Computed values

When CuAgN2C2O2 (P-1, no. 2) (P-1 chemical order, 100% hetero-pairs) is calculated with rev-vdW-DF2, the me* is 1.50 m_0.
We ran r2SCAN on WRu3 (Imm2, no. 44) and found that its V/N is 14 Å^3/atom.
When V4Ru8Ga3Si (Pmmm, no. 47) (-2% [010] uniaxial strain) is calculated with PET-OMat-S (machine-learned potential), the E_strained − E_unstrained is 4.521 meV atom⁻¹ and the longitudinal stress in uniaxial tension (+) or compression (−) is -5.429 GPa.
When Ga2Al6N4Sb3As (Cm) (+3% uniaxial strain along [010]) is calculated with PBEsol, the V/N is 18 Å^3/atom.
We ran r2SCAN on an isolated sheet of CdSnSeTe (isotropic in-plane strain of +2%) and found that its E_strained − E_unstrained is 4.834 meV atom⁻¹ and its mean in-plane 2D stress (positive = tensile) is 1.004 N/m.
We ran AM05 on NiCu3 (Pmm2, no. 25) and found that its average DOS within approximately ±0.2 eV of the Fermi level is 0.579 states/eV per atom and its Fermi velocity averaged over the Fermi surface is 4.386 10⁵ m/s.
We ran SCAN on MgZr3C (Pm-3m, no. 221) and found that its formation enthalpy is -0.4 eV atom⁻¹.
We ran r2SCAN on ordered Cr2Al0.5Ga0.5 (P4/nmm, no. 129) (remark: doubtful: a missing or small moment may come from starting with too little spin, or none) and found that its formation enthalpy is 0.1 eV atom⁻¹.
When TiAlB4 (P6/mmm, no. 191) (biaxial ε∥ = -3%, (11-20) plane) is calculated with rMS-RPBEl, the average DOS within approximately ±0.4 eV of the Fermi level is 0.187 states/eV per atom.
When unstrained ZnTe (F-43m) is measured, the band gap is 2.26 eV and the hole mass is 0.6 m_e (300 K). We ran HSE06 on ZnTe (P6422) (-3.6% biaxial strain in the (11-20) plane, other dimensions held) and found that its theoretical min. direct gap is 1.490 eV, its harmonic mean of the directional hole effective masses is 0.234 m_0, its E_strained − E_unstrained is 30.22 meV atom⁻¹ and its average in-plane normal stress (+ tensile, − compressive) is -5.438 GPa.
When InGa3Al4N2As6 (Cm, no. 8) is calculated with r2SCAN, the mean bond length between the As site and its 4 nearest neighbours is 2.468 Å.
We ran r2SCAN on Ru2CoPt4Cu (P4/mmm, no. 123) (biaxial ε∥ = -1.5%, (001) plane) (remark: doubtful) and found that its V/N is 14 Å^3/atom.
We ran HSE06 on ScNb3C2P2 (P3m1, no. 156) (-0.5% [1-100] uniaxial strain) and found that its V/N is 14 Å^3/atom.
We ran HISS on MnCoGe (P63/mmc, no. 194) (-2.25% [11-20] uniaxial strain) and found that its theoretical band gap is 0.0 eV.
We ran r²SCAN+D3(BJ)-ATM on Bi2SbGaSe6 (R3m, no. 160) and found that its V/N is 27 Å^3/atom.
When TaCoNiAl5 (Pmm2) (on the lattice of TaNbNiAl5) is calculated with HSE06, the average DOS within approximately ±0.2 eV of the Fermi level is 0.305 states/eV per atom, the polycrystalline shear modulus in the Voigt-Reuss-Hill approximation is 53.78 GPa, the Young's modulus (Voigt–Reuss–Hill average) is 135.6 GPa, the Hill-averaged Poisson ratio is 0.260, the vL (polycrystal) is 5.300 km s⁻¹ and the polycrystalline shear wave velocity is 3.016 km s⁻¹.